[r2SCAN+D3(BJ)] Pt3TeSSe4 (space group Cm): energy of formation = -0.44 eV per atom
[SCAN] ordered Ge1.5Si0.5C (space group P3m1) (remark: doubtful: it includes the strain energy of another functional's geometry): energy of formation = 0.40 eV per atom
[MS2] BiSbSe3 (space group R3m) (remark: doubtful: it includes the strain energy of another functional's geometry): energy of formation = -0.28 eV per atom
[r2SCAN meta-GGA] rock-salt ScP (space group Fm-3m): energy of formation = -1.70 eV per atom [experiment: formation enthalpy -1.78 eV/atom (298 K, Knudsen effusion at 1767-2209 K)]
[DFT (PBE)] Y6InGaN8 (space group C2/m): energy of formation = -1.22 eV per atom
[PBE+D3(BJ)] Re4S3Se3Te2 (space group Pm): energy of formation = -0.21 eV per atom
[SCAN] Mg3SSe2 (space group Imm2) (remark: doubtful: it includes the strain energy of another functional's geometry): energy of formation = -1.51 eV per atom
[SevenNet-l3i5 (machine-learned potential)] CaRuO2Se (space group P4/mmm): energy of formation = -1.14 eV per atom
[PET-OMat-S (machine-learned potential)] Bi2SbTe3 (space group P-3m1) (remark: doubtful: it relaxed to a cell whose proportions differ from the given one's by over 8%): energy of formation = -0.04 eV per atom
[PET-MAD-S 1.6 (machine-learned potential)] WPtTe4 (space group Cm) (remark: doubtful: it includes the strain energy of another functional's geometry): energy of formation = -0.14 eV per atom
[SevenNet-l3i5 (machine-learned potential)] Re2SSe3 (space group P-3m1) (remark: doubtful: it includes the strain energy of another functional's geometry): energy of formation = -0.11 eV per atom
[PBE+D3] elpasolite Cs2LiLaCl6 (space group Fm-3m) (remark: doubtful: it includes the strain energy of another functional's geometry): energy of formation = -2.34 eV per atom
[DFT (PBE)] Bi4As (space group I4/mmm): energy of formation = 0.18 eV per atom
[DFT (PBEsol)] Al3V3As8 (space group R3): energy of formation = 0.11 eV per atom
[MACE-MPA-0 (machine-learned potential)] KSr2AsCl2 (space group P-6m2): energy of formation = -1.75 eV per atom
[PET-MAD-S 1.6 (machine-learned potential)] HfTaTi2Si4 (space group Pmmm): energy of formation = -0.41 eV per atom